[DFT-PBE] rhombohedral sodium hexafluoroarsenate (space group R3̄) (remark: doubtful): volume = 13.9 Å³ per atom
[DFT-r2SCAN] MgNi2P (space group Pnma): theoretical energy band gap = 0.00 eV
[DFT-PBEsol] ClNPb₂ (space group R3̄m), under an applied pressure of 1 GPa: density of electronic states g(E) within roughly 0.2 eV on either side of the Fermi level = 0.125 states/eV per atom
[PET-OMAD-S (machine-learned potential)] BiGeSbSe₄ (space group I4̄m2), under an applied pressure of 4 GPa: volume = 24.3 Å³ per atom
[r2SCAN+rVV10] W3AlC2 (space group P63/mmc): density of electronic states g(E) within roughly 0.4 eV on either side of the Fermi level = 0.641 states/eV per atom
[GW (G0W0@PBE)] ZnO (space group P63/mmc): theoretical direct band gap = 1.890 eV; vs expt.: ZnO (wurtzite, P63mc): band gap 3.37 eV (bulk)
[revPBE] calcium titanate (CaTiO₃) (space group Pm3̄m), constrained to the PbTiO₃ lattice: theoretical energy band gap = 1.81 eV; vs expt.: unstrained CaTiO3 (perovskite, Pnma): band gap 3.56 eV
[GW (G0W0@PBE)] GaInN₃Sc (space group P3m1), uniaxial [11̄00] strain of +1.5%: theoretical energy band gap = 1.24 eV
[BLYP] NaSbTe₂ (space group P4/mmm): volume = 33.4 Å³ per atom
[DFT-PBEsol] SrScB4C4 (space group P4/m), -1% uniaxial strain along [110]: c lattice constant = 3.584 Å, calculated density = 3.657 g/cm3, nearest-neighbor distance averaged over all atoms = 1.746 Å, shortest Sc–X distance (X in the first shell) = 2.642 Å, longest Sc bond length in the first coordination shell = 2.728 Å, strain averaged over the two transverse directions = 0.238 %
[PBE+D3(BJ)] Sb (space group Pm-3m), at 6 GPa: volume = 26.4 Å³ per atom; vs expt.: Sb (Pm-3m) at ambient pressure: volume 31.55 Å³/atom (diffraction)
[DFT-PBEsol] ScGa2AlN4 (space group P-42m), at 8 GPa: unit-cell parameter a = 4.520 Å, c lattice constant = 4.447 Å, calculated density = 4.888 g/cm3, nearest-neighbor distance averaged over all atoms = 1.915 Å, shortest Ga–X distance (X in the first shell) = 1.940 Å, longest Ga bond length in the first coordination shell = 1.940 Å
[DFT-PBEsol] Ag₂NiSn (space group P4/nmm), biaxially strained by +1% in the (110) plane: density of electronic states g(E) within roughly 0.2 eV on either side of the Fermi level = 0.466 states/eV per atom, mean in-plane stress (negative in compression) = 1.286 GPa
[r2SCAN+rVV10] Se₄SnTa (space group P2/m): density of electronic states g(E) within roughly 0.2 eV on either side of the Fermi level = 0.394 states/eV per atom
[DFT-PBE] cubic perovskite BaNbO₃, +3% shear deformation between [110] and [001]: density of electronic states g(E) within roughly 0.2 eV on either side of the Fermi level = 0.262 states/eV per atom, strain-induced change in total energy = 3.191 meV atom⁻¹, τ = 2.429 GPa
[WC] CuPt-type GaInP₂, uniaxial [0001] strain of +1%: reciprocal of the direction-averaged inverse hole effective mass = 0.150 mₑ